LDA predicts that GaScN₂ (#123) (remark: without LO-TO splitting) has an ω_max(Γ) of 570 cm⁻¹.

r2SCAN gives ZrTi₅CrN₇ (#107) a near-Fermi-level density of states (DOS, window half-width ≈ 0.4 eV) of 0.395 states/eV per atom, a spin polarisation of the electronic states near the Fermi level of 1.31 % and a maximum spin magnetic moment on a single atom of 2.261 μ_B.

PBE gives D023 Pd₃Mn (#139) (AFM stacking of FM (001) layers) a maximum spin magnetic moment on a single atom of 3.920 μ_B and a total energy relative to the ferromagnetically initialized calculation of -64.10 meV per Mn atom. Experimentally, Pd3Mn (tetragonal, I4/mmm) has an ordered moment of 4.1 μB (for Mn, 77 K).

optB88-vdW predicts that PbTi₂C MAX phase (+1.5% (0001) biaxial strain) has a near-Fermi-level density of states (DOS, window half-width ≈ 0.2 eV) of 0.581 states/eV per atom.

SevenNet-l3i5 (machine-learned potential) predicts that AlGaInAs₃ (#8) (+1% strain applied along the [001] axis) has an E_strain of 0.424 meV/atom and an axial stress under uniaxial loading (tensile positive) of 0.537 GPa.

PBEsol gives Ba4As3 (I-43d) (-1.5% uniaxial strain along [001]) a cell volume per atom of 33.7 Å³/atom.

PBE predicts that NbTaC₂ (#25) has a near-Fermi-level density of states (DOS, window half-width ≈ 0.4 eV) of 0.731 states/eV per atom.

rev-vdW-DF2 gives MoWTe₄ (#187) (at 3 gigapascals) a lattice parameter a of 3.488 angstrom, a lattice constant c of 13.60 angstrom, a ρ_calc of 9.159 g/cc, an average nearest-neighbor distance of 2.719 angstrom, a shortest bond length from W to its first coordination sphere of 2.722 angstrom and a largest W–ligand distance in the first coordination shell of 2.722 angstrom.

PBE predicts that HgCdS₂ (#156) (-3.6% (10-10) biaxial strain) has a cell volume per atom of 25.6 Å³/atom.

PBEsol predicts that NiTa₂O₆ (nickel tantalate) (#2) (+1% (001) biaxial strain) has a largest Ta–ligand distance in the first coordination shell of 2.291 angstrom and a relative change in the (001) interplanar spacing of -0.768 %.

PET-OMAD-S (machine-learned potential) gives Zr₂SnCaO₆ (#123) (at 4 gigapascals) a cell volume per atom of 13.6 Å³/atom.

PBE+D3 gives gamma-Si3N4 (Fd-3m) a calculated smallest direct gap of 3.444 eV. Experimentally, it has a band gap of 4.8 eV (cubic spinel, powder, soft X-ray absorption and emission spectroscopy).

GW (G0W0 from PBE) gives cubic zirconium oxide (#225) a calculated band gap of 4.83 eV. Experiment gives ZrO2 (Fm-3m) a band gap of 5.8 eV (cubic fluorite, indirect).

LDA predicts that FePtNi2 (Pmmm) (+2.4% biaxial strain in the (001) plane) has a near-Fermi-level density of states (DOS, window half-width ≈ 0.2 eV) of 1.285 states/eV per atom, a Fermi-surface average of vF of 2.385 10⁵ m/s, a spin polarisation of the electronic states near the Fermi level of -49.92 %, a maximum spin magnetic moment on a single atom of 2.694 μ_B, an E_strain of 15.34 meV/atom and an avg. in-plane stress (+ = tension) of 8.581 GPa.

PBEsol+D3 predicts that orthorhombic SiSe2 (Ibam) (-0.75% biaxial strain in the (001) plane) (remark: doubtful: it relaxed to a cell whose proportions differ from the given one's by over 8%) has a calculated smallest direct gap of 1.636 eV.

PBE+D3(BJ) predicts that ReTiS₂Se₂ (#160) has a near-Fermi-level density of states (DOS, window half-width ≈ 0.2 eV) of 0.691 states/eV per atom.